AlGa5P6 (P3m1, no. 156) by PET-OMat-S (machine-learned potential) → volume 20.9 Å³/atom
alpha-LiGaO2 (R-3m), +1.2% uniaxial strain along [11-20] by PBEsol → min. optical phonon freq. at Γ (imag. as negative) 204.1 cm⁻¹, mean electronic dielectric constant ε_∞ 3.749, static refractive index n(0) averaged over directions 1.936 [measured: unstrained LiGaO2 (Pna21): electronic permittivity 3.027 (along a, ellipsometry), refractive index 1.7477 (single crystal, at 500 nm, least principal value)]
ZrRe2O8 (P-3m1) by PBE+D3(BJ) → volume 16.7 Å³/atom
Cr2K3LiO8 (P-3m1, no. 164) by PBEsol (remark: doubtful) → electron effective mass 5.16 m₀
IrRu5 (P-6m2, no. 187) by PBEsol (remark: doubtful: the k-mesh, or the interpolation on it, may be too coarse) → DOS near E_F (about ±0.2 eV) 0.804 states/eV per atom
MoS2Te2W (P-6m2, no. 187), ε_[0001] = +0.5%, uniaxial by PBE+D3(BJ) (remark: without LO-TO splitting) → highest Γ-point phonon frequency 432 cm⁻¹
WSiO4 (P-421m) by PBE (remark: without LO-TO splitting) → highest Γ-point phonon frequency 847 cm⁻¹
C2SiTi (R3m, no. 160) by LDA → volume 11.3 Å³/atom
In2GaBi3 (C222), +0.8% biaxial strain in the (100) plane by PBEsol → lattice parameter along the a axis 6.805 Å, lattice parameter b 20.74 Å, unit-cell edge length c 4.810 Å, volumetric mass density 9.064 g/cm3, average nearest-neighbour interatomic distance 3.051 Å, d_min(In–first shell) 3.058 Å
ordered Sn0.25Ge0.75O2 (Immm, no. 71) by PBEsol → lattice parameter along the a axis 5.948 Å, lattice parameter b 6.345 Å, unit-cell edge length c 6.444 Å, volumetric mass density 6.346 g/cm3, average nearest-neighbour interatomic distance 1.906 Å, d_min(O–first shell) 1.879 Å
AsCl2GeK (P-6m2, no. 187) by PBE → volume 30.3 Å³/atom
MgSSeZn (Pmm2, no. 25), ε_[001] = -1%, uniaxial by PBE → volume 23.3 Å³/atom